Simulation summary

When NaO8ScW2 (C2/c, No. 15) is calculated with r2SCAN meta-GGA, the formation energy is -2.68 eV per atom.
We ran r²SCAN+U on Mn5F14 (P-1) and found that its formation energy is -2.78 eV per atom.
We ran r²SCAN+rVV10 on BiEuPt (F-43m, No. 216) and found that its formation energy is -0.86 eV per atom.
When antimony sesquioxide (Pmn21, No. 31) is calculated with DFT (PBE), the formation energy is -1.28 eV per atom. As measured, Sb4O6 (phase not stated) has a formation enthalpy of -344 kcal/mol (298 K).
When B2C3Th7 (P2/m, No. 10) is calculated with r2SCAN meta-GGA, the formation energy is -0.34 eV per atom.
When wolframite-type magnesium molybdate is calculated with DFT (PBE), the formation energy is -2.28 eV per atom. When MgMoO4 (C2/m) is measured, the formation enthalpy is -1400 kJ/mol (298 K, Kubaschewski's thermochemical tables).
When BaNiO3 (P63mc) is calculated with DFT (PBE), the formation energy is -1.69 eV per atom.
We ran r2SCAN meta-GGA on AgF6KMgRb (P4mm, No. 99) and found that its formation energy is -2.78 eV per atom.
We ran PBE+U on NiO3Tc (R-3, No. 148) and found that its formation energy is -1.47 eV per atom.
When Cr2H3O6V (Cm, No. 8) is calculated with r²SCAN+U+rVV10, the formation energy is -1.93 eV per atom.
When Br6HgMgRb2 (P4/m, No. 83) is calculated with r2SCAN meta-GGA, the formation energy is -1.47 eV per atom.
When Cr4FeS8V (P2/m, No. 10) is calculated with r2SCAN meta-GGA, the formation energy is -1.01 eV per atom.
When Ni5V2O12 (P-1) is calculated with r²SCAN+rVV10, the formation energy is -1.58 eV per atom.
We ran DFT (PBE) on Mg4Ag7Ga5 (P-43m) and found that its formation energy is -0.12 eV per atom.
We ran HSE06 hybrid DFT on Cl6HgNiRb2 (I4/mmm, No. 139) and found that its formation energy is -1.40 eV per atom.
When Co4MnSc (P-6m2, No. 187) is calculated with r2SCAN meta-GGA, the formation energy is -0.13 eV per atom.